Calculated properties

We ran revTPSS on the (11-20) facet of KMgAs [P63mc] (6.7 Å film) and found that its ionisation energy is 3.79 eV.
We ran PBE+D3 on a neutral Sn vacancy (site 6 of 7) in Sn7Si [P3m1] (32-atom cell) and found that its calculated energy gap between occupied and unoccupied states is 0.000 eV.
When a neutral W vacancy in WO3 [Pm-3m] (32-atom cell) is calculated with DFT-PBEsol, the net μ_spin per cell is 6 μ_B and the highest spin magnetic moment among all atomic sites is 0.798 μ_B.
We ran DFT-PBEsol on a sheet of W2Se3Te (remark: doubtful) and found that its electron affinity (EA) is 3.33 eV.
We ran DFT-PBE on the (100) facet of Ru2Ir [Immm] (8.1 Å film) and found that its density of states within about 0.2 eV of the Fermi energy is 1.427 states/eV per atom.
We ran DFT-PBE on the (11-20) surface of RuCuAl4 [R-3m] (8.2 Å film) and found that its density of states within about 0.2 eV of the Fermi energy is 0.471 states/eV per atom.
When rocksalt SrSe is calculated with AM05, the volume is 30.1 Å3/atom. In the lab, it shows a volume of 30.23 Å³/atom (diffraction).
When a neutral Ga vacancy (site 2 of 5) in Ga5AlN4P2 [P3m1] (36-atom cell) is calculated with DFT-PBE, the mean radial displacement of the defect's first coordination shell (positive outward) is 0.251 angstrom and the largest displacement magnitude among host-lattice atoms is 0.298 angstrom.
We ran PET-OMat-S+D3(BJ) (machine-learned potential) on a neutral Ti vacancy in TiSiC2 [R3m] (28-atom cell, from the pure elements) and found that its formation energy is 7.02 eV.
We ran PBE+D3(BJ) on neutral interstitial O in HfSnSSe3 [P3m1] (24-atom cell) and found that its largest displacement magnitude among host-lattice atoms is 1.226 angstrom.
We ran HSE06@PBE on the (11-20) surface of CuPt-ordered GaAlAs2 [R3m] (8.0 Å film) and found that its electron affinity (EA) is 3.85 eV.
When the (110) facet of NaCl-type RbBr (9.9 Å film) is calculated with DFT (LDA), the ionisation energy is 5.66 eV.
We ran DFT-PBE on neutral antisite Rh on the Co sublattice in RhCoAl2 [P4/mmm] (32-atom cell, from the pure elements) and found that its formation energy is -0.86 eV.
When Ge2SnSi3N8 [C2] is calculated with DFT-PBEsol (remark: doubtful), the directional harmonic mean hole mass ⟨1/mh*⟩⁻¹ is 1.276 m0.
When the (010) facet of NaBiS2 [Fdd2] (8.8 Å film) is calculated with DFT (LDA), the calculated band gap is 0.79 eV. Experimentally, NaBiS2 (alloy, Fm-3m) has a band gap of 1.4 eV (nanostructure, optical absorption).
We ran PET-OMAD-S (machine-learned potential) on the (001) facet of Pt3Au [C2/c] (9.1 Å film) and found that its surface energy γ is 1.47 J m-2.